Simulation summary

DFT-PBE predicts that orthorhombic AlIn$_{2}$N$_{3}$ [Cmc2$_{1}$, orthorhombic] (under 10 GPa) has a volume of 13 Å³ per atom.
DFT-r2SCAN predicts that monoclinic CoLi$_{3}$P$_{2}$O$_{8}$ [P2$_{1}$/m, monoclinic] has a magnetic moment per atom of 0.0 Bohr magnetons per atom.
In experiments on TiO2 (P42/mnm), the volume is 10.38 Å³/atom (diffraction). DFT (LDA) gives tetragonal titanium dioxide [P4$_{2}$/nmc, tetragonal] a volume of 9 Å³ per atom.
DFT-PBEsol predicts that CSi13 [R3] has a computed minimum vertical band gap of 1.197 eV.
DFT-r2SCAN predicts that rhombohedral RuRe [R$\bar{3}$m, rhombohedral] (remark: doubtful: it includes the strain energy of another functional's geometry) has a total energy with respect to the P3m1 structure of 120.6 meV/atom.
DFT-PBE gives orthorhombic PdTiSi$_{2}$ [Pmc2$_{1}$, orthorhombic] ((010) in-plane biaxial strain of +2%, no out-of-plane cell relaxation) an avg. NN distance r$_{NN}$ of 2.503 Å, a minimum distance from Si to its nearest neighbors of 2.415 Å and a longest Si–X distance (X = first-shell neighbor) of 2.946 Å.
PET-OMat-S (machine-learned potential) predicts that cubic SnAgLi$_{2}$ [F$\bar{4}$3m, cubic] (remark: without LO-TO splitting) has a top zone-centre optical mode of 318 cm-1.
DFT-PBEsol predicts that SnPbTi2O6 [P4mm] (remark: doubtful) has an electron effective mass m* of 1.06 m0.
rSCAN predicts that monoclinic Pt$_{3}$PdSi$_{4}$ [Pm, monoclinic] (remark: doubtful: it includes the strain energy of another functional's geometry) has a formation energy per atom of -0.6 eV atom⁻¹.
DFT-PBE gives monoclinic ordered Sn$_{0.125}$Ge$_{0.125}$Si$_{0.75}$ [Cm, monoclinic] (under biaxial strain of +0.8% in the (010) plane) a computed minimum vertical band gap of 0.600 eV.
As measured, AlSb (cubic, F-43m) has a density of 4.26 g/cm³ (298 K). DFT-PBEsol predicts that wurtzite aluminum antimonide [P6$_{3}$mc, hexagonal] has a unit-cell edge length a of 4.341 Å, a length of lattice vector c of 7.146 Å, a theoretical density of 4.236 g/cm^3, an avg. NN distance r$_{NN}$ of 2.663 Å, a minimum distance from Sb to its nearest neighbors of 2.663 Å and a longest Sb–X distance (X = first-shell neighbor) of 2.673 Å.
In experiments on Si (Fd-3m) at ambient pressure, the volume is 20.02 Å³/atom (298 K, diffraction). SCC-DFTB (tight binding) predicts that diamond-cubic silicon (under 10 GPa) has a volume of 19 Å³ per atom.